DFT results

Q: What does MACE-MPA-0 (machine-learned potential) give for monoclinic NbTi5N6 [C2/m]?
A: The volume is 10 Å³/atom.

Q: What does optB86b-vdW give for monoclinic Al2Ga2PNSb2 [P2]?
A: The volume is 21 Å³/atom.

Q: What does PBEsol give for zinc-blende GaSb [F-43m]?
A: The volume is 29 Å³/atom.

Q: What does PBE give for Mo?
A: The volume is 16 Å³/atom.
When Mo (Im-3m) is measured, the volume is 15.58 Å³/atom (diffraction).